First-principles data

| Formula | Space group | System | Functional | Remark | Result | lab value |
|---|---|---|---|---|---|---|
| tetragonal Sr2TiRuO6 | I4/m, no. 87 | biaxial ε∥ = +1.2%, (001) plane | GGA-PBE | - | volume 12 Å³ per atom | - |
| Ga2Al3N4As | Imm2 | - | TPSS | - | density of states within about 0.2 eV of the Fermi level 0.109 states/eV per atom | - |
| orthorhombic ScPb2TaO6 | Amm2, no. 38 | biaxial ε∥ = +1.5%, (100) plane | GGA-PBE | - | longest distance from Sc to its first shell of neighbours 2.218 Å; strain normal to the (100) plane -1.006 % | - |
| monoclinic Bi3Se4Br | C2/m, no. 12 | -1.6% uniaxial strain parallel to [010] | GGA-PBEsol | - | theoretical band gap 1.0 eV | - |
| Li2ZrMoO4 | P-6m2 | -1.5% biaxial strain in the (0001) plane | GGA-PBEsol | doubtful | mean in-plane stress, positive in tension -5.268 GPa | - |
| monoclinic BiSbSeTe2 | P2/m, no. 10 | - | LDA | doubtful: it includes the strain energy of another functional's geometry | energy relative to the P21/m order 0.370 meV/atom | - |
| Sr2TiZrO6 | P4/mmm | - | rigid-ion Morse (force field) | - | volume 13 Å³ per atom | - |
| monoclinic Ga4ScAlN6 | Cm, no. 8 | - | PBEsol0 | - | theoretical band gap 4.3 eV | - |
| sigma-phase Ta2Al | - | pressurized to 10 GPa | GGA-PBEsol | - | density of states within about 0.4 eV of the Fermi level 0.596 states/eV per atom | - |
| orthorhombic MgZr2O5 | Cmcm, no. 63 | biaxial ε∥ = -1.5%, (001) plane | HSE06@PBE | - | theoretical smallest direct gap 6.581 eV | - |
| hexagonal gallium monosulfide | - | - | LDA | - | theoretical band gap 1.4 eV | band gap 2.5 eV |
| ScPO4 | I-4 | +1.6% biaxial strain in the (001) plane | PET-OMAD-S (machine-learned potential) | - | volume 22 Å³ per atom | unstrained ScPO4 (I41/amd): volume 10.50 Å³/atom (diffraction) |
| Al4P3As | P-4m2 | +2.25% biaxial strain in the (001) plane, other dimensions held | AM05 | - | theoretical smallest direct gap 1.465 eV | - |
| MgCo3O4 | P3m1 | - | MACE-MPA-0 (machine-learned potential) | not the ground state | elastic constant C44 46.43 GPa | - |
| Cr2O3 | R-3c | +0.75% uniaxial strain along [11-20] | GGA-PBEsol | doubtful: the k-points may have missed a band edge, or a crossing of bands | mean electron mass 1.64 electron masses | - |
| trigonal Hg2STe | P3m1, no. 156 | biaxial ε∥ = -1%, (0001) plane | r²SCAN | - | lattice constant a 4.384 Å; lattice constant c 14.60 Å; density 7.664 g/cm³; mean distance to the nearest neighbour 2.657 Å; shortest distance from Te to its first shell of neighbours 2.788 Å; longest distance from Te to its first shell of neighbours 2.836 Å | - |
| hexagonal Ti3Ir3GeSi2 | P-62m, no. 189 | - | WC | - | density of states within about 0.2 eV of the Fermi level 0.678 states/eV per atom | - |
| hexagonal MnRh6Co | P-6m2, no. 187 | - | GGA-PBE | - | lattice constant a 5.402 Å; lattice constant c 4.306 Å; density 11.16 g/cm³; mean distance to the nearest neighbour 2.648 Å; shortest distance from Mn to its first shell of neighbours 2.653 Å; longest distance from Mn to its first shell of neighbours 2.701 Å | - |
| orthorhombic GeSiO4 | C2221, no. 20 | biaxial ε∥ = +0.5%, (010) plane | GGA-PBEsol | without LO-TO splitting | top optical phonon 1091 cm⁻¹ | - |
| trigonal TaNb2WC2 | P3m1, no. 156 | biaxial ε∥ = -3%, (0001) plane | MACE-MPA-0 (machine-learned potential) | - | energy relative to the unstrained cell 41.20 meV/atom; mean in-plane stress, positive in tension -17.12 GPa | - |
| trigonal SnSi3 | P3m1, no. 156 | biaxial ε∥ = +1.6%, (0001) plane | r²SCAN | - | volume 24 Å³ per atom | - |
| TiGePTe2 | - | two-dimensional crystal, biaxially strained in plane by +2% | rev-vdW-DF2 | - | lowest optical phonon at the zone centre (negative if imaginary) 31.13 cm⁻¹ | - |
| tetragonal Sr2Ni2O5 | P4/mmm, no. 123 | - | SevenNet-l3i5 (machine-learned potential) | - | lowest optical phonon at the zone centre (negative if imaginary) 93.36 cm⁻¹ | - |
| rhombohedral CuGeSTe | R3m, no. 160 | - | GGA-PBEsol | - | volume 19 Å³ per atom | - |